Computed values

When the magnesium iron fluoride MgFeF$_6$ (R$\bar{3}$) ((0001)-plane biaxial strain: +2.4%, cell clamped out of plane) is calculated with OFR2, the DOS within ~0.2 eV of E$_F$ is 0.573 states/eV per atom, the spin polarisation of the electronic states near the Fermi level is 100 % and the highest spin moment of any atom is 3.288 μ_B.
We ran DFT-PBEsol on the hafnium platinum silicide HfPtSi (Pnma) and found that its Voigt–Reuss–Hill shear modulus is 111.2 GPa, its VRH Young's modulus is 283.5 GPa, its Poisson's ratio (Voigt–Reuss–Hill average) is 0.275, its longitudinal wave speed c$_L$ in a polycrystal is 5.036 km s⁻¹, its aggregate shear-wave velocity V$_S$ is 2.807 km s⁻¹ and its Debye temperature derived from elastic moduli is 371.2 K.
We ran DFT-r2SCAN on the Ta-Zr compound Ta$_3$Zr$_5$ (P4/mmm) and found that its ΔE$_f$ is 0.19 eV atom⁻¹.
When ZnBiTe (Pmn21) (on the lattice of NiBiTe) is calculated with DFT-HSE06, the calculated band-gap energy is 0.00 eV.
When Ni3InSn2 (Cmmm) is calculated with optB88-vdW, the DOS within ~0.4 eV of E$_F$ is 0.427 states/eV per atom.
We ran vdW-DF-cx on Ga2SbSe (C2/m) and found that its calculated band-gap energy is 0.00 eV.
When ZrGeO4 (Cmmm) is calculated with PET-OMAD-S (machine-learned potential), the Voigt–Reuss–Hill shear modulus is 103.3 GPa, the VRH Young's modulus is 267.2 GPa, the Poisson's ratio (Voigt–Reuss–Hill average) is 0.293, the longitudinal wave speed c$_L$ in a polycrystal is 7.880 km s⁻¹, the aggregate shear-wave velocity V$_S$ is 4.264 km s⁻¹ and the Debye temperature derived from elastic moduli is 635.1 K.
When the Sr-Mg-Ag compound SrMg$_3$Ag$_2$ (P6/mmm) is calculated with PET-OMat-S (machine-learned potential), the Voigt–Reuss–Hill shear modulus is 17.67 GPa, the VRH Young's modulus is 46.07 GPa, the C$_{11}$ is 54.97 GPa, the C$_{12}$ is 25.59 GPa, the C$_{13}$ is 30.88 GPa and the C$_{33}$ is 72.49 GPa.
When φ-AgIn$_2$ (-1% biaxial strain parallel to (001)) is calculated with DFT-HSE06 (remark: without LO-TO splitting), the highest Γ-point phonon frequency is 167 cm-1.
When the Ti-Ga compound Ti$_5$Ga (Cmmm) is calculated with DFT-r2SCAN, the DOS within ~0.2 eV of E$_F$ is 1.157 states/eV per atom.
When the Y-Sc-Zn compound YScZn$_4$ (C2/m) is calculated with DFT-PBEsol, the Debye temperature derived from elastic moduli is 305.5 K.
In the lab, In0.25Ga0.75N (alloy, wurtzite, P63mc) shows a band gap of 2.71 eV (film, spectroscopic ellipsometry). We ran DD-r2SCANH on ordered In$_{0.25}$Ga$_{0.75}$N (Amm2) (+2% biaxial strain parallel to (001)) and found that its calculated lowest direct band-gap energy E$_{dir}$ is 1.968 eV.
When InGaAl3P5 (Imm2) (+1% biaxial strain in the (001) plane, other dimensions held) is calculated with DFT-r2SCAN (remark: without LO-TO splitting), the highest Γ-point phonon frequency is 459 cm-1.
When ordered PbS$_{0.5}$Se$_{0.5}$ (C2/m) (-1% biaxial strain parallel to (001)) is calculated with DFT-r2SCAN, the strain energy per atom is 1.849 meV/atom and the half-trace of the in-plane stress tensor (compression negative) is -1.068 GPa.
We ran HSE12s on the Hf-Cu-Ga-Al compound HfCuGaAl (Pmmm) and found that its calculated band-gap energy is 0.00 eV.
When the cesium sodium rhodium chloride Cs$_2$NaRhCl$_6$ (P$\bar{3}$m1) is calculated with DFT-PBEsol (remark: doubtful), the electron effective mass m* is 1.66 mₑ.